Computed values

r2SCAN meta-GGA gives Br1 Cl5 Cs2 Sn2 (space group Cmmm) a calculated direct gap E_g,dir of 0.706 eV. GW (G0W0 from PBE) predicts that Mg1 O2 Zn1 (space group P3m1) ([1-100], [11-20] shear strain component = +4.5%) has a calculated direct gap E_g,dir of 3.322 eV. Experimentally, Mg1 O2 Zn1 (alloy, P63mc) has a band gap of 4.5 eV (film). PBE0 predicts that KAgBr2 (space group P-3m1) (at 1 GPa) has a calculated direct gap E_g,dir of 3.912 eV. rSCAN gives δ-cesium lead triiodide a calculated direct gap E_g,dir of 2.849 eV. GW (G0W0 from PBE) predicts that O6 Sn1 Sr2 Ti1 (space group Pmm2) has a calculated direct gap E_g,dir of 4.477 eV. B3LYP gives HfTiO4 (space group P-421m) a calculated direct gap E_g,dir of 4.198 eV. HSE06@PBE gives MgLaYO4 (space group I4mm) a calculated direct gap E_g,dir of 4.669 eV. r2SCAN meta-GGA gives Ca2 F6 Mg2 O1 (space group Pmmn) (biaxially strained by +2% in the (001) plane) a calculated direct gap E_g,dir of 5.195 eV. PBE0 predicts that w-boron nitride has a calculated direct gap E_g,dir of 10.82 eV. When BN (hexagonal (layered), P63/mmc) is measured, the smallest direct gap is 6.42 eV (film, 300 K, photocurrent excitation spectroscopy). DFT (PBEsol) predicts that O6 Pb2 Sn1 Ti1 (space group Pmm2) has a calculated direct gap E_g,dir of 2.171 eV. GW (G0W0 from PBEsol) gives Ag1 Br2 Na1 (space group P4/mmm) (cell parameters taken from NaAgCl2) a calculated direct gap E_g,dir of 4.603 eV. HSE06 hybrid DFT predicts that ScNbO4 (scandium niobate) (space group P2_1) (cell parameters taken from AlNbO4) has a calculated direct gap E_g,dir of 4.607 eV. In experiments on unstrained ScNbO4 (monoclinic wolframite-type, P2/c), the band gap is 4.8 eV (powder, UV-vis diffuse reflectance). GLLB-SC predicts that N4 Pb1 Si2 (space group I-42d) has a calculated direct gap E_g,dir of 1.912 eV. HSE06@PBE gives Se1 Te2 Zn3 (space group P3m1) (biaxially strained by -2% in the (0001) plane) a calculated direct gap E_g,dir of 1.427 eV. HSE06@PBE predicts that CsCl-type potassium iodide has a calculated direct gap E_g,dir of 4.482 eV. When KI (Fm-3m) is measured, the band gap is 6.1 eV. r2SCAN meta-GGA gives As2 Be2 Mg1 (space group P-3m1) a calculated direct gap E_g,dir of 2.993 eV.